Q: What does PET-OMAD-S (machine-learned potential) give for ordered InP0.875As0.125 (space group Cm) (remark: without LO-TO splitting)?
A: The ω_max(Γ) is 435 cm^-1.

Task: estimate the PET-OMat-S (machine-learned potential) result for ZnGePAs (space group R3m) (remark: without LO-TO splitting).
Answer: ω_max(Γ) 316 cm^-1

Q: What does PBEsol give for Ga2PN (space group P-4m2) (at 8 GPa) (remark: without LO-TO splitting)?
A: The ω_max(Γ) is 527 cm^-1.

Q: What does MACE-MPA-0+D3(BJ) (machine-learned potential) give for Se (space group P3121) (+2.4% shear strain between [0001] and [11-20]) (remark: doubtful: it relaxed to a cell whose proportions differ from the given one's by over 8%; without LO-TO splitting)?
A: The ω_max(Γ) is 206 cm^-1.
Measurements on unstrained Se (chain-structured selenium, P3121) find a highest zone-centre phonon of 236 cm⁻¹ (powder, Raman spectroscopy).

Q: What does CHGNet 0.3.0 (machine-learned potential) give for ordered W0.5Mo0.5O3 (space group Amm2) (-2% biaxial strain in the (001) plane) (remark: without LO-TO splitting)?
A: The ω_max(Γ) is 955 cm^-1.

Task: estimate the PBE result for SnSi2C3 (space group P3m1) (-3% biaxial strain in the (0001) plane, other dimensions held) (remark: without LO-TO splitting).
Answer: ω_max(Γ) 907 cm^-1

Q: What does PBE give for Rh2O3(II)-type Ga2O3 (remark: without LO-TO splitting)?
A: The ω_max(Γ) is 682 cm^-1.
Experimentally, Ga2O3 (β, C2/m) has a highest zone-centre phonon of 766.7 cm⁻¹ (298 K, Ag(10), highest Raman-active mode).

Task: estimate the PBEsol result for Li3GaN2 (space group I4_1/amd) (remark: without LO-TO splitting).
Answer: ω_max(Γ) 931 cm^-1